DFT results

Within r2SCANh, of the electrons alone, at long wavelengths, alpha-strontium metatantalate is found to have a birefringence Δn of 0.167 and a n of 2.064.
LaBi3Te6 [P2_1/m, #11] was studied in r2SCAN, of the electrons alone, at long wavelengths, where its birefringence Δn equals 0.339 and its n equals 3.911.
Bi2(SeO3)2(SeO4) [C2/c, #15] was studied in r2SCANh, of the electrons alone, at long wavelengths, where its birefringence Δn equals 0.170 and its n equals 1.954.
3C-gallium monophosphide was studied in B3LYP, of the electrons alone, at long wavelengths, where its birefringence Δn equals 0.000 and its n equals 3.031. Measurements on it find a refractive index of 3.0379 (at 2000 nm, minimum deviation in a prism).
BBN (BaBi2Nb2O9) [Cmc2_1, #36] was studied in HSEsol, of the electrons alone, at long wavelengths, where its birefringence Δn equals 0.014 and its n equals 2.261.
Within r2SCANh, of the electrons alone, at long wavelengths, YAgTe2 [P-421m] is found to have a birefringence Δn of 0.137 and a n of 2.968.
Within r2SCAN, of the electrons alone, at long wavelengths, 1:2 ordered perovskite barium magnesium tantalum oxide is found to have a birefringence Δn of 0.023 and a n of 2.064.
Within HSE06, on the structure from r2SCAN+U, of the electrons alone, at long wavelengths, crednerite (CuMnO2) is found to have a birefringence Δn of 0.486 and a n of 2.394.
Within HSEsol, of the electrons alone, at long wavelengths, Cs2ZnTiS4 [Fddd, #70] is found to have a birefringence Δn of 0.241 and a n of 1.920.
Within HSE06, on the structure from r2SCAN+U, of the electrons alone, at long wavelengths, CaCuGe2O6 [C2/c, #15] is found to have a birefringence Δn of 0.075 and a n of 1.851.
Ca3In2O6 [Pmc2_1, #26] was studied in r2SCANh, of the electrons alone, at long wavelengths, where its birefringence Δn equals 0.049 and its n equals 1.930.
Within r2SCAN, of the electrons alone, at long wavelengths, Ba2SmInSe5 [Cmc2_1, #36] is found to have a birefringence Δn of 0.099 and a n of 2.491.